Simulation summary

r²SCAN+U predicts that CeCrF6 (#149) has a volume of 15.1 Å^3/atom. r²SCAN+rVV10, against HSE06's band edges predicts that the hydrogen interstitial (H_i) in ZrSnO3 (#148) has a donor ionisation energy (EC − ED) of 1.32 eV, an acceptor level above the VBM of 1.63 eV, a trap depth of the deepest defect level, relative to the nearest band edge of 1.32 eV and a formation energy of H_i⁺ at the VBM relative to H2 gas of -0.05 eV. hybrid DFT (HSE06) gives matlockite-type strontium chloride fluoride a volume of 20.0 Å^3/atom. Measurements on it find a volume of 19.74 Å³/atom (diffraction). DFT (r2SCAN) gives the (112) surface of Tb2Pd5Ge2 (P4/mmm) a work function of 4.33 eV. DFT (r2SCAN) gives a Mn5Al(111) slab (#10) a surface energy per unit area of 1.72 J m-2. r²SCAN+rVV10 gives In3S4 (R-3m) a bulk elastic modulus of 44 GPa. hybrid DFT (HSE06) gives tantalum dioxide bromide (TaO2Br) (#63) a computed minimum vertical gap between the valence and conduction bands of 2.95 eV, a computed band-gap energy (incl. SOC) of 2.81 eV, a density of 6.43 g/cm3 and a signed distance to the hull of all other phases (positive above) of -11 meV atom⁻¹. DFT (r2SCAN) gives a Fe5Co4Ge(010) slab (#12) (slab: large) a r2SCAN-calculated oxygen adsorption energy ΔE_O of -0.973 eV. r²SCAN+rVV10 gives a Sc6SeS5(131) slab (#12) a work function of 2.78 eV. r²SCAN+U (on a learned potential's structures, which DFT didn't relax again where its forces were small, with any size correction from that potential's own relaxations) predicts that Na2FeAlSi4O12 (#5) has a copper interstitial migration energy along the most favorable pathway of 0.84 eV. DFT (r2SCAN) gives RbKCl2 (#166) an enthalpy of formation of -2.23 eV per atom. DFT (r2SCAN) gives Ca3Ni2Sn7 (#65) a computed band gap Eg of 0.00 eV. DFT (r2SCAN) gives Cu3InTe4 (I-42m) a shear modulus G of 14 GPa and a Young modulus of 38 GPa. DFT (r2SCAN) predicts that a SrBiO3(11-20) slab (#146) has a surface energy per unit area of 0.76 J m-2. DFT (r2SCAN) predicts that a Sc4AsTe3(201) slab (#65) (remark: on (201), with the saddle 0.01 eV below the gas) has a r2SCAN activation energy for H2O dissociation from the gas phase of 0.00 eV. r²SCAN+rVV10 predicts that V5Te4 (C2/m) has a volume of 21.9 Å^3/atom. r²SCAN+rVV10 gives BiScSe3 (P21/m) a density of 5.95 g/cm3, a signed distance to the hull of all other phases (positive above) of 35 meV atom⁻¹ and a cohesive energy of 4.15 eV per atom. DFT (r2SCAN) predicts that UNiAs2 (#129) has a volume of 18.3 Å^3/atom. r²SCAN, against HSE06's band edges predicts that the selenium interstitial (Se_i) in In4Sn3O12 (#2) has a trap depth of the deepest defect level, relative to the nearest band edge of 1.35 eV. DFT (PBEsol) gives the (012) surface of YbAu3 (Pmmn) a surface energy per unit area of 1.09 J m-2. DFT (r2SCAN) gives Ta3GaC2 (P63/mmc) (no spin) a density of 13.45 g/cm3, a cohesive energy of 7.59 eV per atom and an electronic density of states at the Fermi level N(EF) of 0.081 per eV per atom. the study of a defect (r²SCAN+rVV10, against HSE06's band edges) predicts that a potassium-on-germanium substitution (K_Ge) in Sc2GeTe4 (#12) has a ΔEf of the defect at midgap under optimal growth conditions for its formation of 0.46 eV and a mid-gap defect formation energy minimised over sites and allowed chemical potentials of 0.46 eV. DFT (r2SCAN) gives mercury polonide (HgPo) (#225) a volume of 30.6 Å^3/atom. As measured, it has a volume of 30.52 Å³/atom (diffraction). DFT (r2SCAN) predicts that a LaCo2Ga5(101) slab (#71) has a surface energy per unit area of 1.30 J m-2. the study of a defect (r²SCAN+rVV10, against HSE06's band edges) predicts that the sulfur interstitial (S_i) in wurtzite indium monophosphide (#186) has a ΔEf of the defect at midgap under optimal growth conditions for its formation of 2.15 eV and an interstitial E_f at EF = Eg/2 (elemental chemical potential) of 1.33 eV. hybrid DFT (HSE06) gives MgGa2SiN4 (#121) a computed minimum vertical gap between the valence and conduction bands of 4.23 eV. DFT (PBEsol) gives PbPa15N16 (#229) an enthalpy of formation of -1.58 eV per atom. DFT (r2SCAN) predicts that Cu2SiSe3 (Cc) has a density of 5.25 g/cm3, a signed distance to the hull of all other phases (positive above) of 19 meV atom⁻¹ and a cohesive energy of 3.69 eV per atom. Experiment gives Cu2SiSe3 (Cc) a density of 5.15 g/cm³ (β, monoclinic). DFT (r2SCAN) gives Fe31Ga (#225) a maximum local magnetic moment of 2.81 μ_B, a volume magnetization μ0M of 2.51 T, an absolute spin polarisation at the Fermi level of 70 % and a FM stabilisation energy against the most favourable competing order of 144 meV per magnetic atom. the study of doping limits (r²SCAN+rVV10, against HSE06's band edges) predicts that Ge4SeS3 (#2) has an n-type doping limit below the conduction band minimum of 0.688 eV and a p-type dopability limit above the valence band edge of -0.29 eV. the study of doping limits (r²SCAN, against HSE06's band edges) predicts that Ca8Al8O19 (#8) has an n-type doping limit below the conduction band minimum of 0.90 eV and a p-type dopability limit above the valence band edge of 2.29 eV. DFT (r2SCAN) predicts that Sr2NiSi (Cmcm) has a density of 4.43 g/cm3, a signed distance to the hull of all other phases (positive above) of 163 meV atom⁻¹, a cohesive energy of 3.49 eV per atom and an electronic density of states at the Fermi level N(EF) of 0.29 per eV per atom.